According to GFN1-xTB (tight binding), Ge$_7$Si$_5$ (space group No. 8) has an isotropic shear modulus μ (Hill approximation) of 38.23 GPa, a VRH Young's modulus of 98.04 GPa, a Poisson's ratio (Voigt–Reuss–Hill average) of 0.282 and an empirically estimated Vickers hardness of 5.772 GPa.
At the PET-OMat-S (machine-learned potential) level, Ga2AlB2P5 (space group R3m) shows an isotropic shear modulus μ (Hill approximation) of 61.22 GPa, a VRH Young's modulus of 152.2 GPa, an elastic modulus C$_{11}$ of 175.6 GPa, an elastic modulus C$_{12}$ of 51.15 GPa, an elastic modulus C$_{13}$ of 51.87 GPa and an elastic modulus C$_{33}$ of 233.7 GPa.
According to SevenNet-l3i5 (machine-learned potential), NiPtAg$_6$Cu$_8$ intermetallic (space group No. 6) has an isotropic shear modulus μ (Hill approximation) of 32.24 GPa, a VRH Young's modulus of 89.01 GPa, a max. Γ phonon freq. (computed cell) of 261.1 1/cm and an enthalpy of mixing ΔH$_{mix}$ from the R3m end members PtAg$_3$Cu$_4$ and NiAg$_3$Cu$_4$ of -6.855 meV per atom.
According to r²SCAN+D3(BJ), strontium (space group No. 225) (remark: doubtful: differences from other cells or methods may come from unequal k-meshes, smearings or other settings) has an isotropic shear modulus μ (Hill approximation) of 6.19 GPa, a VRH Young's modulus of 15.95 GPa, an elastic modulus C$_{11}$ of 15.86 GPa, an elastic modulus C$_{12}$ of 10.86 GPa and an elastic modulus C$_{44}$ of 11.18 GPa. Measurements on Sr (Fm-3m) find a shear modulus of 6.03 GPa, a Young's modulus of 15.7 GPa (α (A1), 298 K), a C11 of 17 GPa (from measured phonon spectra), a C12 of 9.9 GPa (single crystal, 298 K) and a C44 of 9.9 GPa (from measured phonon spectra).
According to DFT-PBEsol, rhombohedral sodium niobium oxide (space group No. 161) has an isotropic shear modulus μ (Hill approximation) of 54.25 GPa, a VRH Young's modulus of 141.0 GPa, an elastic modulus C$_{11}$ of 213.5 GPa, an elastic modulus C$_{12}$ of 76.10 GPa, an elastic modulus C$_{13}$ of 69.16 GPa and an elastic modulus C$_{33}$ of 201.9 GPa.
At the PBE+D3(BJ) level, beta-magnesium dichloride (space group No. 164) shows an isotropic shear modulus μ (Hill approximation) of 12.72 GPa, a VRH Young's modulus of 31.96 GPa, an elastic modulus C$_{11}$ of 72.89 GPa, an elastic modulus C$_{12}$ of 18.47 GPa, an elastic modulus C$_{13}$ of 6.77 GPa and an elastic modulus C$_{33}$ of 22.26 GPa.
At the MACE-MPA-0 (machine-learned potential) level, Na$_2$ClF (space group No. 123) shows an isotropic shear modulus μ (Hill approximation) of 17.08 GPa, a VRH Young's modulus of 42.24 GPa, an enthalpy of mixing ΔH$_{mix}$ from the Fm-3m end members NaF and NaCl of 114.5 meV per atom, a Poisson's ratio (Voigt–Reuss–Hill average) of 0.236, a longitudinal acoustic velocity (polycrystalline average) of 4.766 km s⁻¹ and a transverse acoustic velocity v$_T$ in polycrystalline form of 2.800 km s⁻¹.
At the PET-OMat-S (machine-learned potential) level, chromium tantalate (space group No. 65) shows an isotropic shear modulus μ (Hill approximation) of 94.48 GPa, a VRH Young's modulus of 245.7 GPa, a Poisson's ratio (Voigt–Reuss–Hill average) of 0.300, a longitudinal acoustic velocity (polycrystalline average) of 6.739 km s⁻¹, a transverse acoustic velocity v$_T$ in polycrystalline form of 3.602 km s⁻¹ and a Debye temperature derived from elastic moduli of 534.0 K. Experimentally, CrTaO4 (alloy, P42/mnm) has a shear modulus of 107 GPa and a Young's modulus of 268 GPa.
According to DFT-PBE, MgCdZn2O4 (space group Pm) has an isotropic shear modulus μ (Hill approximation) of 34.49 GPa and a VRH Young's modulus of 94.00 GPa.
According to EAM (force field), NiPtPdAu intermetallic (space group No. 8) has an isotropic shear modulus μ (Hill approximation) of 46.48 GPa, a VRH Young's modulus of 129.1 GPa, a max. Γ phonon freq. (computed cell) of 218.1 1/cm and an enthalpy of mixing ΔH$_{mix}$ from the Pmm2 end members Pt$_2$PdAu and Ni$_2$PdAu of -15.16 meV per atom.
At the SevenNet-l3i5 (machine-learned potential) level, ordered Sn$_{0.25}$Ge$_{0.75}$Se$_{0.5}$Te$_{0.5}$ (space group No. 6) shows an isotropic shear modulus μ (Hill approximation) of 9.14 GPa, a VRH Young's modulus of 24.92 GPa, a Poisson's ratio (Voigt–Reuss–Hill average) of 0.364, a longitudinal acoustic velocity (polycrystalline average) of 2.745 km s⁻¹, a transverse acoustic velocity v$_T$ in polycrystalline form of 1.270 km s⁻¹ and a Debye temperature derived from elastic moduli of 141.2 K.
According to PET-OMat-S (machine-learned potential), RuCoNiPdSi$_8$ (space group No. 160) has an isotropic shear modulus μ (Hill approximation) of 34.95 GPa, a VRH Young's modulus of 97.14 GPa and a max. Γ phonon freq. (computed cell) of 363.8 1/cm.
According to DFT-PBE, ordered CdTe$_{0.75}$S$_{0.25}$ (space group No. 215) has an isotropic shear modulus μ (Hill approximation) of 13.57 GPa, a VRH Young's modulus of 36.47 GPa, an enthalpy of mixing ΔH$_{mix}$ from the F-43m end members CdTe and CdS of 26.12 meV per atom, a Poisson's ratio (Voigt–Reuss–Hill average) of 0.344, a longitudinal acoustic velocity (polycrystalline average) of 3.260 km s⁻¹ and a transverse acoustic velocity v$_T$ in polycrystalline form of 1.591 km s⁻¹.
At the PET-OMat-S (machine-learned potential) level, Th$_3$Co$_3$SnPb$_2$ intermetallic (space group No. 38) shows an isotropic shear modulus μ (Hill approximation) of 41.66 GPa, a VRH Young's modulus of 109.9 GPa, a max. Γ phonon freq. (computed cell) of 202.2 1/cm, an enthalpy of mixing ΔH$_{mix}$ from the P-62m end members ThCoSn and ThCoPb of -4.030 meV per atom, a Poisson's ratio (Voigt–Reuss–Hill average) of 0.319 and a longitudinal acoustic velocity (polycrystalline average) of 3.642 km s⁻¹.
According to DFT-PBEsol, Si5Ge3 (space group P-43m) has an isotropic shear modulus μ (Hill approximation) of 58.28 GPa, a VRH Young's modulus of 142.1 GPa, a Poisson's ratio (Voigt–Reuss–Hill average) of 0.219, an empirically estimated Vickers hardness of 8.801 GPa, a longitudinal acoustic velocity (polycrystalline average) of 6.754 km s⁻¹ and a transverse acoustic velocity v$_T$ in polycrystalline form of 4.051 km s⁻¹.
According to PET-OMat-S (machine-learned potential), ordered CrAs$_{0.5}$Sb$_{0.5}$ (space group No. 31) has an isotropic shear modulus μ (Hill approximation) of 45.79 GPa, a VRH Young's modulus of 108.7 GPa, a Poisson's ratio (Voigt–Reuss–Hill average) of 0.186, a longitudinal acoustic velocity (polycrystalline average) of 4.181 km s⁻¹, a transverse acoustic velocity v$_T$ in polycrystalline form of 2.596 km s⁻¹ and a Debye temperature derived from elastic moduli of 322.9 K.
According to MACE-MPA-0 (machine-learned potential), ordered LiBa$_{0.5}$Ca$_{0.5}$H$_3$ (space group No. 225) has an isotropic shear modulus μ (Hill approximation) of 49.10 GPa, a VRH Young's modulus of 112.4 GPa, a max. Γ phonon freq. (computed cell) of 1153 1/cm, a Poisson's ratio (Voigt–Reuss–Hill average) of 0.144, a longitudinal acoustic velocity (polycrystalline average) of 6.432 km s⁻¹ and a transverse acoustic velocity v$_T$ in polycrystalline form of 4.146 km s⁻¹.
At the PET-OMat-S (machine-learned potential) level, ordered LiZnAs$_{0.25}$P$_{0.75}$ (space group No. 215) shows an isotropic shear modulus μ (Hill approximation) of 54.38 GPa, a VRH Young's modulus of 123.7 GPa, a max. Γ phonon freq. (computed cell) of 394.5 1/cm, an enthalpy of mixing ΔH$_{mix}$ from the F-43m end members LiZnP and LiZnAs of 3.987 meV per atom, a Poisson's ratio (Voigt–Reuss–Hill average) of 0.137 and a longitudinal acoustic velocity (polycrystalline average) of 5.770 km s⁻¹.
At the SevenNet-0 (machine-learned potential) level, ordered Zn$_{0.5}$Cd$_{0.5}$Ge$_{0.5}$Si$_{0.5}$O$_3$ (space group No. 146) shows an isotropic shear modulus μ (Hill approximation) of 44.65 GPa, a VRH Young's modulus of 118.9 GPa, an elastic modulus C$_{11}$ of 298.1 GPa, an elastic modulus C$_{12}$ of 134.2 GPa, an elastic modulus C$_{13}$ of 49.88 GPa and an elastic modulus C$_{33}$ of 127.9 GPa.
At the MACE-MPA-0 (machine-learned potential) level, θ-tantalum mononitride shows an isotropic shear modulus μ (Hill approximation) of 163.0 GPa, a VRH Young's modulus of 431.0 GPa, an elastic modulus C$_{11}$ of 680.0 GPa, an elastic modulus C$_{12}$ of 298.8 GPa, an elastic modulus C$_{13}$ of 234.9 GPa and an elastic modulus C$_{33}$ of 740.9 GPa. In experiments on TaN (ε, P-62m), the Young's modulus is 575.65 GPa (293 K).
At the DFT-PBE level, zinc-blende SiGe (space group F-43m) shows an isotropic shear modulus μ (Hill approximation) of 55.98 GPa, a VRH Young's modulus of 134.1 GPa, a Poisson's ratio (Voigt–Reuss–Hill average) of 0.197, a longitudinal acoustic velocity (polycrystalline average) of 6.243 km s⁻¹, a transverse acoustic velocity v$_T$ in polycrystalline form of 3.833 km s⁻¹ and a Debye temperature derived from elastic moduli of 449.9 K.
According to PET-OMAD-S (machine-learned potential), NaAuPb (space group Fmmm) has an isotropic shear modulus μ (Hill approximation) of 10.30 GPa and a VRH Young's modulus of 28.65 GPa.
According to GFN1-xTB (tight binding), AlGa$_5$P$_3$As$_3$ (space group No. 8) has an isotropic shear modulus μ (Hill approximation) of 32.45 GPa, a VRH Young's modulus of 83.13 GPa, a max. Γ phonon freq. (computed cell) of 379.8 1/cm, an enthalpy of mixing ΔH$_{mix}$ from the R3m end members Al$_2$PAs and Ga$_2$PAs of -19.71 meV per atom, a Poisson's ratio (Voigt–Reuss–Hill average) of 0.281 and an empirically estimated Vickers hardness of 4.900 GPa.
According to PET-MAD-S 1.6 (machine-learned potential), ordered W$_{0.25}$Mo$_{0.75}$N (space group No. 164) has an isotropic shear modulus μ (Hill approximation) of 156.8 GPa, a VRH Young's modulus of 396.5 GPa, an elastic modulus C$_{11}$ of 460.9 GPa, an elastic modulus C$_{12}$ of 191.1 GPa, an elastic modulus C$_{13}$ of 163.1 GPa and an elastic modulus C$_{33}$ of 575.3 GPa.